DFT results

Mn2Ru5RhGa4 (Cm) by DFT (PBEsol) (remark: not the ground state) -> cell parameter a 8.399 Å, b-axis lattice constant 5.979 Å, cell length c 6.622 Å, density ρ 10.50 g/cc, average nearest-neighbour interatomic distance 2.539 Å, conventional unit cell angle β 108.5 deg
C3H5N3O8 (Cmc2_1), (001) in-plane biaxial strain of -0.5% by r²SCAN+D3(BJ) -> cell parameter a 13.90 Å, b-axis lattice constant 9.405 Å, cell length c 5.746 Å, density ρ 1.866 g/cc, average nearest-neighbour interatomic distance 1.178 Å, shortest center-to-vertex distance in the C coordination polyhedron 1.087 Å [measured: C3H5N3O8 (Cmc21): a = 14.046, b = 9.607, c = 5.903 Å (293 K, diffraction, on the paper's own axes)]
Ca2Co2CuO5 (Amm2) by DFT (r2SCAN) -> cell parameter a 3.204 Å, b-axis lattice constant 3.824 Å, cell length c 19.22 Å, density ρ 4.817 g/cc, average nearest-neighbour interatomic distance 2.014 Å, shortest center-to-vertex distance in the Cu coordination polyhedron 1.912 Å
ZrNb2Mn (P4/mmm), uniaxially strained by +3% along [110] by DFT (r2SCAN) -> cell parameter a 3.101 Å, cell length c 7.247 Å, density ρ 7.922 g/cc, average nearest-neighbour interatomic distance 2.708 Å, shortest center-to-vertex distance in the Nb coordination polyhedron 2.603 Å, maximum first-shell bond length around niobium 3.101 Å
delta-Pd2Al3 (P-3m1), uniaxially strained by -1% along [1-100] by DFT (r2SCAN) -> cell parameter a 4.190 Å, cell length c 5.167 Å, density ρ 6.167 g/cc, average nearest-neighbour interatomic distance 2.527 Å, shortest center-to-vertex distance in the Al coordination polyhedron 2.522 Å, maximum first-shell bond length around aluminum 3.052 Å [measured: unstrained Pd2Al3 (D5_13, P-3m1): a = 4.219, c = 5.161 Å; unstrained Pd2Al3 (P-3m1): density 6.132 g/cm³ (X-ray)]
Rh4CuAl3 (R-3m) by DFT (r2SCAN) -> cell parameter a 4.193 Å, cell length c 20.59 Å, density ρ 8.838 g/cc, average nearest-neighbour interatomic distance 2.547 Å
TaTiCo3Cu (R3m) by DFT (r2SCAN) -> cell parameter a 4.762 Å, cell length c 11.33 Å, density ρ 10.50 g/cc, average nearest-neighbour interatomic distance 2.462 Å, shortest center-to-vertex distance in the Co coordination polyhedron 2.332 Å, maximum first-shell bond length around cobalt 2.386 Å
KNaPuCl6 (Cm) by DFT (PBEsol) -> cell parameter a 12.26 Å, b-axis lattice constant 7.220 Å, cell length c 7.058 Å, density ρ 3.323 g/cc, average nearest-neighbour interatomic distance 2.647 Å, conventional unit cell angle β 123.9 deg
AlInBi4Se8 (P2/m), uniaxially strained by -2% along [100] by DFT (r2SCAN) -> cell parameter a 7.422 Å, b-axis lattice constant 3.862 Å, cell length c 13.45 Å, density ρ 6.936 g/cc, average nearest-neighbour interatomic distance 2.707 Å, shortest center-to-vertex distance in the In coordination polyhedron 2.732 Å
C5H3I2N (Fmm2) by r²SCAN+D3(BJ) -> cell parameter a 6.726 Å, b-axis lattice constant 17.11 Å, cell length c 6.164 Å, density ρ 3.099 g/cc, average nearest-neighbour interatomic distance 1.335 Å [measured: a = 6.804, b = 17.011, c = 6.196 Å (148 K, diffraction, on the paper's own axes)]
ordered In0.5Ga0.5P (P3m1), (0001) in-plane biaxial strain of -3% by DFT (r2SCAN) -> cell parameter a 3.879 Å, cell length c 20.14 Å, density ρ 4.678 g/cc, average nearest-neighbour interatomic distance 2.396 Å, shortest center-to-vertex distance in the Ga coordination polyhedron 2.348 Å, maximum first-shell bond length around gallium 2.375 Å
Na2UF8 (I4/mmm), +2.4% biaxial strain in the (001) plane by hybrid DFT (HSE06) -> cell parameter a 5.743 Å, cell length c 10.39 Å, density ρ 4.224 g/cc, average nearest-neighbour interatomic distance 2.171 Å, shortest center-to-vertex distance in the F coordination polyhedron 2.104 Å, maximum first-shell bond length around fluorine 2.104 Å [measured: unstrained Na2UF8 (I4/mmm): a = 5.27, c = 11.2 Å (single crystal, X-ray diffraction)]